DFT results

r²SCAN+rVV10 predicts that Hg2CdSeS2 (Cmc21) has a calculated direct band gap of 0.25 eV and a calculated E_gap with SO coupling of 0.23 eV.
r²SCAN+U+rVV10 predicts that Rb2MnCl4 (I4/mmm) has a calculated direct band gap of 4.72 eV.
DFT (r2SCAN) predicts that AgZn2AlO4 (I-42m) has a calculated direct band gap of 1.21 eV.
DFT (r2SCAN) predicts that Ca3Ga3NbSi2O14 (P321) has a calculated direct band gap of 4.29 eV.
r²SCAN+U gives CaNi(SO4)2 (C2/m) a calculated direct band gap of 4.36 eV.
DFT (r2SCAN) predicts that NaNbO3 (R3c) has a calculated direct band gap of 3.33 eV. In the lab, NaNbO3 (Pbcm) shows a smallest direct gap of 4.45 eV (295 K, spectroscopic ellipsometry).
r²SCAN+rVV10 gives Eu2GeSe4 (P21) a calculated direct band gap of 0.13 eV.
DFT (r2SCAN) predicts that La3PtGa5O14 (P321) has a calculated direct band gap of 2.89 eV and a calculated E_gap with SO coupling of 2.68 eV.
r²SCAN+rVV10 gives Ba(OH)Cl·2H2O (P4/nmm) a calculated direct band gap of 5.46 eV.
r²SCAN+U+rVV10 gives Cs3Ti2Br9 (Cmc21) a calculated direct band gap of 1.51 eV.
r²SCAN+rVV10 predicts that NdBr3 (Cmcm) (remark: 4f levels left out) has a calculated direct band gap of 3.20 eV.
DFT (r2SCAN) gives PdV2O6 (C2/c) a calculated direct band gap of 0.80 eV.
DFT (r2SCAN) predicts that cubic perovskite KMgH3 has a calculated direct band gap of 5.30 eV.
r²SCAN+U predicts that KFe3(SO4)2(OH)6 (R-3m) has a calculated direct band gap of 2.40 eV.
r²SCAN+rVV10 gives ThP2S6 (P42/m) a calculated direct band gap of 2.97 eV and a calculated E_gap with SO coupling of 2.95 eV.
r²SCAN+rVV10 predicts that ZnSnAs2 (P-4m2) has a calculated direct band gap of 0.15 eV and a calculated E_gap with SO coupling of 0.06 eV. Experimentally, ZnSnAs2 (I-42d) has a band gap of 0.59 eV (single crystal). Experimentally, ZnSnAs2 (high-temperature) has a band gap of 0.7 eV (298 K, approximate).
DFT (r2SCAN) predicts that KInP2S7 (C2) has a calculated direct band gap of 2.52 eV.
r²SCAN+U gives CeSiBO5 (P31) a calculated direct band gap of 1.97 eV.
DFT (r2SCAN) predicts that LiAlAs2O7 (C2) has a calculated direct band gap of 4.39 eV.
DFT (r2SCAN) gives Cs2NaInF6 (Fm-3m) a calculated direct band gap of 6.55 eV.
DFT (r2SCAN) gives NaNbO2 (P63/mmc) a calculated direct band gap of 1.84 eV.
DFT (r2SCAN) predicts that BaSnSi2O6 (Cmcm) has a calculated direct band gap of 4.40 eV and a calculated E_gap with SO coupling of 4.06 eV.
r²SCAN+U predicts that MnH2P2O7 (C2/c) has a calculated direct band gap of 4.73 eV.
DFT (r2SCAN) gives Ba(N3)Cl (P21/m) a calculated direct band gap of 4.70 eV.